Within DFT-PBEsol, Cu₂HgGeSe₂Te₂ in C2, #5 is found to have a volume of 25.4 Å³/atom.

TaTi₂Se₄Te₂ in P3m1, #156 (+2% biaxial strain in the (0001) plane) was studied in r2SCAN+D3(BJ), where its volume equals 25.1 Å³/atom.

Within HISS, ZrCoAs (zirconium cobalt arsenide) in P4/nmm, #129 is found to have a volume of 17.4 Å³/atom.

ordered In₀.₅Al₀.₅P in P4̄m2, #115 (at 2 GPa) was studied in DFT-PBEsol, where its volume equals 22.2 Å³/atom.

Cs₂CdSe₂ (cesium cadmium selenide) in Ibam, #72 was studied in DFT-HSE06, where its volume equals 39.3 Å³/atom.

hexasodium disilicate in P2/c, #13 was studied in PET-MAD-S 1.6 (machine-learned potential), where its volume equals 13.0 Å³/atom.

tetrafluorobenzene in P2₁/c, #14 (at 8 GPa) was studied in PET-OMat-S+D3(BJ) (machine-learned potential), where its volume equals 8.6 Å³/atom. In the lab, C6H2F4 (P21/c) at ambient pressure shows a volume of 11.81 Å³/atom (173 K, diffraction).

Within DFT-PBEsol, Pb₅SnSe₆ (lead tin selenide) in P3̄m1, #164 (+1% uniaxial strain along [0001]) is found to have a volume of 28.0 Å³/atom.

lead ferrotantalate in P4/mmm, #123 (-2.4% biaxial strain in the (110) plane) was studied in DFT-PBEsol (remark: not the ground state; doubtful), where its volume equals 12.1 Å³/atom.

Within rVV10, C6H11NO5 in P1 is found to have a volume of 8.1 Å³/atom. As measured, C6H11NO5 (P1) has a volume of 8.15 Å³/atom (150 K, diffraction).

KSrGeO₃F in P6̄m2, #187 was studied in SevenNet-0 (machine-learned potential), where its volume equals 20.0 Å³/atom.

Within DFT-PBEsol, the Ir-Cu compound IrCu₅ in P4/mmm, #123 is found to have a volume of 11.9 Å³/atom.